Simulation summary

1. CeO [Fm-3m]: PBE+SOC mean carrier speed at the Fermi energy 1.585 10⁵ m/s
2. Nb3Mo3C4 [P4mm]: MACE-MPA-0 (machine-learned potential) ΔH_f -0.28 eV/atom
3. MnFePd3Pt3 [P2/m]: GGA-PBEsol calculated density 14.78 g cm⁻³, average nearest-neighbor distance 2.705 Å, a-axis length 5.438 Å, b-axis lattice constant 3.857 Å, c 5.440 Å, angle between the a and c axes of the conventional cell 90.13 °
4. Si5Ge4Sn [R3m], at 2 GPa: r²SCAN a-axis length 3.948 Å, c 48.65 Å, calculated density 4.169 g cm⁻³, average nearest-neighbor distance 2.397 Å, shortest bond length from Ge to its first coordination sphere 2.380 Å, longest Ge bond length in the first coordination shell 2.522 Å
5. Sr2PbHfO6 [Fm-3m]: MS2 electron band mass 0.31 m₀
6. perovskite cadmium metastannate, +0.75% uniaxial strain along [010]: r²SCAN electron band mass 0.19 m₀
7. KAgTe [P4/nmm], +1% uniaxial strain along [100]: GGA-PBEsol E(ε) − E(0) 0.389 meV atom⁻¹, axial stress under uniaxial loading (tensile positive) 0.424 GPa
8. antiperovskite Ca3PbO: GGA-PBEsol average volume per atom 22.2 Å³ per atom [experimental value: volume 22.77 Å³/atom (diffraction)]
9. Sn3MoS8 [P-6m2]: PBE+D3(BJ) (remark: without LO-TO splitting) highest optical phonon frequency at Γ 385 cm^-1
10. NbCo2Ru [P4/mmm]: GGA-PBEsol lowest Γ-point phonon frequency excluding acoustic modes (imaginary reported as negative) 162.5 cm^-1
11. ZnGeO2 [P4/nmm], on the lattice of SnGeO2: LDA directionally averaged hole effective mass (harmonic mean) 0.994 m₀
12. CsSnClI2 [P4/mmm], at 2 GPa: GGA-PBE relative volume change -8.812 %